Computed values

r²SCAN+rVV10 predicts that 4H hexagonal Ag has a mean atomic volume of 16.9 Å3/atom. Measurements on it find a volume of 18.04 Å³/atom (diffraction).

r²SCAN+U gives Mo<sub>4</sub>Mn<sub>3</sub>MgO<sub>16</sub> in P2 a mean atomic volume of 11.3 Å3/atom.